## Li2Pt3B (P4332)
DFT-PBE results
ΔH_f: -0.58 eV/atom

## L12 ScRh3
PET-MAD (a learned potential that was trained on r²SCAN), at its own relaxed structure and not DFT's results
ΔH_f: -0.65 eV/atom
experiment: formation enthalpy -207 kJ/mol (give or take 0.015, by direct synthesis calorimetry)

## osbornite (titanium nitride)
PBE+D3 results
ΔH_f: -1.87 eV/atom
experiment: formation enthalpy -338 kJ/mol (rock-salt (B1), 293 K)

## C14 HfMn2 (P6_3/mmc)
PBE0 results
ΔH_f: -0.01 eV/atom
experiment: formation enthalpy -60.9 kJ/mol, or -0.2104 eV/atom (powder, high-temperature direct synthesis calorimetry)

## chalcopyrite CuInSe2 (I-42d)
DFT-PBEsol results
ΔH_f: -0.41 eV/atom
experiment: formation enthalpy -200 kJ/mol

## NaCl-type potassium bromide
AM05 results
ΔH_f: -1.73 eV/atom
experiment: formation enthalpy -94.12 kcal/mol (NaCl type, 298 K)

## beta-cadmium tellurite
DFT (LDA) results
ΔH_f: -1.34 eV/atom
experiment: CdTeO3 (amorphous): formation enthalpy -618 kJ/mol, or -1.28 eV/atom

## TiAu2 (I4/mmm)
r²SCAN, corrected for spin-orbit coupling results
ΔH_f: -0.52 eV/atom